perovskite potassium magnesium trifluoride by r2SCAN meta-GGA -> ε_inf 2.03, minimum optical vibrational frequency 159 cm^-1, highest Γ-point phonon frequency including LO–TO splitting 567 cm^-1, inverse effective dielectric constant (1/ε_∞ − 1/ε_0) 0.331; vs measured: electronic permittivity = 1.85 (single crystal, infrared reflectivity at room temperature)
rhombohedral LN (R3c) by r2SCAN+D4 -> density 4.68 g/cm3, energy relative to competing phases -27 meV/atom; vs measured: density = 4.64 g/cm³ (trigonal 3m, single crystal)
Ca₃HgO₄ (P3̄m1) by r2SCAN+rVV10 -> density 5.29 g/cm3, crystal binding energy relative to isolated atoms 4.96 eV atom⁻¹
YPd₂Be₃ (R3̄m) by DFT (PBEsol) -> magnetization M 0.00 μB per atom
AuAlSe₂ (R3̄m) by G₀W₀@r2SCAN (with r2SCAN's spin-orbit coupling added) -> calculated smallest direct gap from G0W0 with spin-orbit coupling 2.74 eV, calculated direct QP gap minus fundamental QP gap (G_0W_0, SOC included) 0.53 eV
LaTiTaO₆ (P312) by r2SCAN meta-GGA -> ε_inf 4.54, min ω_opt(Γ) -17 cm^-1, highest Γ-point phonon frequency including LO–TO splitting 757 cm^-1
antimony(III) fluoride (C2/c) by r2SCAN+rVV10 -> density 4.25 g/cm3, energy relative to competing phases 38 meV/atom, crystal binding energy relative to isolated atoms 3.84 eV atom⁻¹; vs measured: SbF3 (Ama2): cohesive energy = 352 kcal/mol (298 K); SbF3 (orthorhombic, Ama2): density = 4.38 g/cm³ (298 K)
Sr₃MgTiN₄ (Pnna) by r2SCAN with independent particles and HSE06's gap, at 589 nm -> birefringence at 589 nm (if below the direct band gap) 0.090, n at 589 nm (for ħω < direct E_g) 2.42
ScSn₃SbTe₃ (Pm3̄m) by r2SCAN+rVV10 -> cell volume per atom 29.6 Å³ per atom
LuCuTeSe (P2₁/m) by r2SCAN meta-GGA -> calculated energy band gap 1.18 eV
BaOs₂P₂ (I4/mmm) by DFT (PBEsol) -> phonon contribution to the resistivity at T = 300 K along the best-conducting axis 24.83 micro-ohm cm, electrical resistivity anisotropy ratio (max/min) 1.81, electron-phonon resistivity at 77 K in the Ziman approximation 5.06 micro-ohm cm, phonon-limited TCR at 300 K 0.37 % per K, Drude relaxation time at 300 K 15.2 fs, ħω_p (PBEsol) 3.32 eV
NbMoO₅Cl (Pm) by r2SCAN+rVV10 -> density 4.05 g/cm3, energy relative to competing phases 48 meV/atom, crystal binding energy relative to isolated atoms 5.79 eV atom⁻¹
LiC₈ (R3m) by r2SCAN+rVV10 -> cell volume per atom 9.0 Å³ per atom
MgAl2GeAs4 (I-42m) by r2SCAN+rVV10 -> E_f -0.47 eV atom⁻¹
Sr₂CaF₆ (Immm) by r2SCAN meta-GGA -> ε_inf 2.17, minimum optical vibrational frequency 117 cm^-1, maximum phonon frequency ω_max 421 cm^-1
Ba₃InN (C2/m) by r2SCAN meta-GGA -> current spin polarization P (majority minus minority) 0.0 %, smallest principal value of the plasma frequency tensor 0.74 eV, highest Drude plasma frequency along any direction 2.07 eV, ρ_0λ 66.0 10⁻¹⁶ Ω m², resistivity × electron MFP, best axis 33.1 10⁻¹⁶ Ω m², ρλ along the worst axis 223.7 10⁻¹⁶ Ω m²
ZrIrPt (Pnma), wavelength: 450, thickness: 10 by PBEsol, from the optical spectrum -> Drude plasma frequency 3.40 eV
Sr₂GaNbO₆ (I4/m) by r2SCAN+rVV10 -> cell volume per atom 12.2 Å³ per atom
HgZn₂S₃ (Cc) by r2SCAN+rVV10 -> density 5.59 g/cm3, energy relative to competing phases 21 meV/atom, crystal binding energy relative to isolated atoms 2.93 eV atom⁻¹
Nd2Ti3O9 (C2/m) by r2SCAN meta-GGA -> cell volume per atom 12.3 Å³ per atom
Li₂MgBr₄ (Pmn2₁) by r2SCAN meta-GGA -> cell volume per atom 28.7 Å³ per atom
RhPb₂ (I4/mcm) by linear response in r2SCAN -> e-ph coupling parameter λ from the r²SCAN meta-GGA 0.57
wurtzite MgSe (P63mc) by r2SCAN+rVV10 -> hydrostatic piezoelectric charge coefficient 0.7 pC/N, minimum principal piezoelectric strain coefficient for a field along the polar axis -5.2 pC/N, max. piezoelectric shear coefficient d_shear 14.8 pC/N, maximum thickness-shear electromechanical coupling coefficient k² 6.7 %
AgPbBiF₈ (I4̄) by r2SCAN meta-GGA -> magnetization M 0.00 μB per atom
Sc₂WAlC₂ (P6₃/mmc) by r2SCAN, from the optical spectrum -> Drude plasma frequency 3.48 eV
silver potassium carbonate (P6̄) by HSE06+D3 -> calculated energy band gap 3.70 eV
hafnium diphosphide (P4/nmm) by DFT (PBEsol) -> density 8.36 g/cm3, DOS at the Fermi level 0.36 per eV per atom; vs measured: HfP2 (Pnma): density = 8.165 g/cm³ (X-ray)
calcium perrhenate (I4̄) by r2SCAN meta-GGA -> density 5.50 g/cm3, energy relative to competing phases 42 meV/atom, crystal binding energy relative to isolated atoms 5.76 eV atom⁻¹; vs measured: CaRe2O8 (phase not stated): density = 4.94 g/cm³
KCu8Se8 (Cmmm), wavelength: 633, thickness: 10 by r2SCAN, for the best-conducting or the mean polarisation -> lowest plasmon energy (best-conducting or mean polarization) 2.00 eV
yttrium dialuminide (P6₃/mmc) by r2SCAN meta-GGA -> density 3.91 g/cm3, energy relative to competing phases 16 meV/atom, crystal binding energy relative to isolated atoms 4.33 eV atom⁻¹, DOS at the Fermi level 0.60 per eV per atom; vs measured: YAl2 (Fd-3m): density = 3.933 g/cm³ (X-ray density)
Li₂La₂AsI₅ (Cmmm) by r2SCAN+rVV10, averaged at 300 K -> direction-averaged hole mass 0.37 m_e
dimercury(I) monofluorophosphate (Cm) by vdW-DF3-opt2 -> magnetization M 0.00 μB per atom